Computed values

DFT (LDA) gives Ga3BN2Sb2 in #6 a volume per atom of 16 A^3/atom.
DFT (PBEsol) predicts that CoAg3Au3In5 in #156 has a volume per atom of 21 A^3/atom.
r2SCAN+SOC predicts that MgMo5S8 in F-43m has a volume per atom of 19 A^3/atom.
vdW-DF gives CoNi3Si8 in #65 (+1.5% biaxial strain in the (010) plane) a volume per atom of 14 A^3/atom.
DFT (PBEsol) predicts that SrEuAg4Sn4 in P4mm has a volume per atom of 24 A^3/atom.
DFT (PBEsol) predicts that MnIn in P4/mmm has a volume per atom of 16 A^3/atom.
MACE-MPA-0 (machine-learned potential) predicts that Rb3RhH6 in #225 (at 3 GPa) has a volume per atom of 15 A^3/atom.
MACE-MPA-0 (machine-learned potential) predicts that CsCuCoS2 in #119 has a volume per atom of 22 A^3/atom.
DFT (r2SCAN) gives SiC2N4 in #224 (+2% biaxial strain in the (001) plane) a volume per atom of 21 A^3/atom.
DFT (PBEsol) predicts that α-PbO2 in Pbcn (+0.8% uniaxial strain along [001]) has a volume per atom of 14 A^3/atom. As measured, unstrained PbO2 (Pbcn) has a volume of 13.49 Å³/atom (diffraction).
DFT (PBEsol) gives Nb3In in #223 (+2% biaxial strain in the (001) plane) a volume per atom of 19 A^3/atom. Measurements on unstrained Nb3In (Pm-3n) find a volume of 18.64 Å³/atom (diffraction).
r2SCAN+D3(BJ) gives fcc argon in #225 a volume per atom of 37 A^3/atom.